Simulation summary

We ran GFN1-xTB (tight binding) on HfSi4C5 (R3m) and found that its atomic volume is 12 A^3/atom. When Bi2GaIn (R3m) (+1.6% biaxial strain in the (0001) plane, other dimensions held) is calculated with LDA, the DOS near EF (about ±0.2 eV) is 0.133 states/eV per atom and the mean in-plane stress (negative in compression) is 1.450 GPa. We ran PBE on GaAl2BP4 (Pm) (+2% biaxial strain in the (001) plane) and found that its E_strain is 6.733 meV per atom and its mean in-plane stress (negative in compression) is 2.912 GPa. When MgO (F-43m) is calculated with r2SCAN+D3(BJ), the heat of formation is -2.9 eV/atom. In experiments on MgO (Fm-3m), the formation enthalpy is -601.7 kJ/mol (298 K, Kubaschewski thermochemical tables). We ran PBE on Cd5STe4 (R3m) and found that its heat of formation is -0.5 eV/atom. We ran PBEsol on MoZrN2 (P-6m2) and found that its lowest zone-centre optic mode frequency (negative when imaginary) is 134.9 cm-1. We ran PBEsol on FeB-type titanium monoboride (+1.6% biaxial strain in the (001) plane, other dimensions held) and found that its DOS near EF (about ±0.2 eV) is 0.511 states/eV per atom, its E_strain is 8.027 meV per atom and its mean in-plane stress (negative in compression) is 8.745 GPa. We ran optB88-vdW on Mg2ZnO3 (I4/mmm) (-1.6% biaxial strain in the (001) plane) and found that its computed energy gap is 2.5 eV. When V2YCs3O8 (P-3m1) is calculated with PBE+U, the heat of formation is -2.7 eV/atom. When YSc3Al4N8 (R-3m) is calculated with PET-MAD-S 1.6+D3(BJ) (machine-learned potential) (remark: without LO-TO splitting), the top zone-centre optical mode is 762 cm-1. When Al3Cu2Pt (P4/mmm) is calculated with PBEsol, the crystal density is 8.265 g/cm3, the average nearest-neighbor distance is 2.596 angstrom, the lattice constant a is 3.109 angstrom, the lattice parameter c is 8.381 angstrom and the Pt-site bond length averaged over the 8 nearest neighbours is 2.630 angstrom. We ran PBEsol on MoZrSi4 (P2) (+1.6% uniaxial strain along [001], other dimensions held) and found that its computed energy gap is 0.0 eV. We ran PBEsol on a freestanding sheet of SbVSe4 (+1.6% uniaxial strain in its plane, at right angles to a shortest lattice vector) and found that its in-plane transverse strain is -1.016 %. When NbTiGe2 (Cmmm) (-1.5% biaxial strain in the (001) plane) is calculated with PBEsol, the atomic volume is 16 A^3/atom. We ran EAM (force field) on MoW (Cmmm) (-2% biaxial strain in the (100) plane) and found that its E_strain is 21.32 meV per atom and its mean in-plane stress (negative in compression) is -10.87 GPa. When lanthanum lutetium oxide (LaLuO3) (P21/m) (-1.2% biaxial strain in the (100) plane) is calculated with PBE+D3, the computed Eg^dir is 4.122 eV. In the lab, LaLuO3 (Pnma) shows an optical gap of 5.6 eV (at an unstated temperature, on a single crystal).